Zn2OS (space group I-42d) / r2SCAN+SOC / undoped carriers of each sign (900 K): 1.2e+15 per cm³
perovskite calcium manganese oxide (space group Pnma), at 300 K / r2SCAN+U / lattice thermal conductivity: 8.8 W/(m K) / isotopically pure lattice thermal conductivity: 8.9 W/(m K) / lattice thermal conductivity in 100 nm grains: 6.1 W/(m K) / lattice thermal diffusivity: 2.9 mm²/s / isochoric heat capacity: 3.07 MJ/(m³ K) / heat capacity weighted anharmonic linewidth percent of frequency: 1.6 [measured: thermal conductivity = 4.15 W/(m K) (295 K)]
CoInTiS3 (space group P21/m), at 300 K / r2SCAN+rVV10 / median speed (heat carriers along the best direction): 1.6 km/s / median lifetime (heat carriers along the best direction): 1.9 ps
monoclinic strontium chromate(VI), n-type carriers / r2SCAN+SOC (remark: The electrons are so heavy that they may hop rather than move in bands, which the calculation assumes) / highest power factor over relaxation time (300 K): 14 ×10¹⁰ W/(m K² s) / highest power factor over relaxation time (600 K): 14 ×10¹⁰ W/(m K² s) / highest power factor over relaxation time (900 K): 12 ×10¹⁰ W/(m K² s)
Sc2Se3 (space group C2/m), electrons / r2SCAN+SOC (remark: The undoped crystal's own electrons and holes change the coefficient by 10 μV/K or more up to 10¹⁸ per cm³ at 900 K, and the second set's often at heavier doping and lower temperature too. Those values hang on the gap, and on giving electrons and holes the same relaxation time. r2SCAN usually makes a gap too narrow. HSE06 gives these bands a gap of 1.24 eV) / highest power factor over relaxation time (300 K): 12 ×10¹⁰ W/(m K² s) / highest power factor over relaxation time (600 K): 30 ×10¹⁰ W/(m K² s) / highest power factor over relaxation time (900 K): 47 ×10¹⁰ W/(m K² s)
triclinic GaSeS (space group P1) / r2SCAN and r2SCAN+rVV10 (remark: signs depend on the cell's orientation) / Pockels coefficient (r52): 1.61 pm/V / Pockels coefficient (r33): -0.95 pm/V / Pockels coefficient (r53): -0.77 pm/V / Pockels coefficient (r61): -0.55 pm/V / Pockels coefficient (r31): -0.20 pm/V / Pockels coefficient (r41): 0.12 pm/V
trigonal La3MnGa5O14 (space group P321) / r2SCAN+U / net moment: 0.0 μB per atom
tetragonal chromium(III) nitride (CrN) (space group I41md) / DFT-r2SCAN / volume: 8 Å³ per atom [measured: CrN (Fm-3m): volume = 8.92 Å³/atom (diffraction)]
tetragonal YAgOTe (space group P4/nmm) / DFT-r2SCAN / electron Frohlich coupling: 0.883 / electron polaron binding: 28 meV / electron polaron mass: 0.29 m_e / hole Frohlich coupling: 1.48 / hole polaron binding: 48 meV / hole polaron mass: 0.74 m_e
rhombohedral lead(II) titanate (PbTiO3) (space group R-3) / r2SCAN+rVV10 / rms displacement at 298 K (Pb, c): 0.113 Å / rms displacement at 298 K (Pb, perpendicular to c): 0.097 Å / rms displacement at 298 K (Ti, c): 0.143 Å / rms displacement at 298 K (Ti, perpendicular to c): 0.076 Å / rms displacement at 298 K (O, c): 0.139 Å / rms displacement at 298 K (O, perpendicular to c): 0.090 Å
tetragonal SrAu2Ga2 (space group P4/nmm) / DFT-r2SCAN / resistivity at 300 K (a): 23 μΩ cm / resistivity at 300 K (c): 55 μΩ cm
Cs2S3 (space group Cmc21), holes / HSE06+SOC (remark: The holes are so heavy that they may hop rather than move in bands, which the calculation assumes) / highest power factor over relaxation time (300 K): 5.8 ×10¹⁰ W/(m K² s) / highest power factor over relaxation time (600 K): 5.6 ×10¹⁰ W/(m K² s) / highest power factor over relaxation time (900 K): 4.5 ×10¹⁰ W/(m K² s)